Crystal & Space group & Case & Method & Cell volume per atom [Å³/atom] & measured \\
\hline
Nb-Fe-Co-Cu compound NbFeCo$_3$Cu$_3$ & P$\bar{4}$m2, no. 115 & - & DFT (PBEsol) & 11.5 & - \\
ZrVS$_4$ (zirconium vanadium sulfide) & P$\bar{6}$m2, no. 187 & - & PBE+D3(BJ) & 19.0 & - \\
zinc-blende CdTe & F-43m & -1% uniaxial strain along [111] & WC & 34.3 & unstrained CdTe (F-43m): volume = 34.01 Å³/atom (diffraction) \\
AuAg3In & R3m & -1.5% biaxial strain in the (0001) plane & SevenNet-l3i5 (machine-learned potential) & 19.0 & - \\